Computed values

Compound & Space group & System & Method & Remark & Calculated band gap [eV] & expt. \\
\hline
Cd(NO3)(OH)·H2O & Pbca, No. 61 & - & HSE06+D3 & - & 5.29 & - \\
ordered NaBr0.5Cl0.5 & R-3m, No. 166 & - & r2SCAN & - & 5.06 & - \\
Ba16MoTe7O40 & P-1 & - & r²SCANh & - & 3.78 & - \\
CuHg2AlSe4 & I-42m, No. 121 & - & HSE06 & - & 0.87 & - \\
CuHgTe2 & I-42d, No. 122 & - & HSE06+D3 & - & 0.00 & - \\
ZnInGaO4 & P2/m, No. 10 & - & HSE06 & - & 3.02 & ZnInGaO4 (R-3m): band gap 3.27 eV (powder, optical gap) \\
Pr12Mg60C & P-6m2, No. 187 & no spin & r2SCAN & 4f levels left out & 0.00 & - \\
Y3O4Br & Cmcm, No. 63 & - & HSE06 & - & 5.77 & - \\
BaHf15Ti16Al16 & P-3m1, No. 164 & no spin & r2SCAN & - & 0.00 & - \\
MgPd4Ag & Cmmm, No. 65 & - & r2SCAN & - & 0.00 & - \\
Cs2BeF4 & Pnma, No. 62 & - & HSE06 & - & 9.25 & - \\
Lu12Ta3WO28 & P1, No. 1 & - & HSE06 & - & 1.99 & - \\
Pr2InTe & Cmcm, No. 63 & - & r²SCAN+rVV10 & 4f levels left out & 0.00 & - \\
LuBiO2 & R-3m, No. 166 & - & HSE06 with spin-orbit coupling & - & 0.00 & - \\
In(TeO3)F & P21/m, No. 11 & - & TASK & - & 4.56 & - \\
scheelite SrWO4 & I41/a, No. 88 & - & HSE06 & - & 6.05 & - \\
Pr2Hf2O7 & Fd-3m, No. 227 & - & HSE06 & 4f levels left out & 5.67 & - \\
Bi2MgTiO6 & P21/c, No. 14 & - & HSE06 & - & 3.38 & - \\
Nd2O2(O2) & C2/m & - & DD-r²SCANH & 4f levels left out & 6.28 & - \\
ordered BeSn0.5Si0.5P2 & I-4, No. 82 & - & HSE06 & - & 1.64 & - \\
Sr32ZrV7N32 & P1, No. 1 & - & HSE06 & - & 0.71 & - \\
Ba7Cr(O2)8 & Cm, No. 8 & - & PBE0 & - & 4.75 & - \\
NaCa8SmTi10Si10O50 & P1, No. 1 & - & HSE06 & 4f levels left out & 4.69 & - \\
Rb2AgNbSe4 & Fddd, No. 70 & - & DD-r²SCANH with spin-orbit coupling & - & 3.29 & - \\
HoAlO3 perovskite & - & - & HSE06 & 4f levels left out & 7.63 & - \\
KGd(CO3)F2 & Fddd, No. 70 & - & HSE06 & - & 6.82 & - \\
GaRuO4 & Cmmm, No. 65 & - & r2SCAN & - & 0.00 & - \\
Sr2ScWO6 & R-3, No. 148 & - & r²SCAN+U & - & 0.95 & - \\
Ga2SnTe & I-42d & - & HSE06+D3 & - & 0.88 & - \\
Tl3V5O14 & P31m, No. 157 & - & HSE06 & - & 2.93 & - \\
La3BiO6 & I213 & - & HSE06 & - & 3.79 & - \\
ZrS5 & Cmcm, No. 63 & - & rev-vdW-DF2 & - & 0.00 & - \\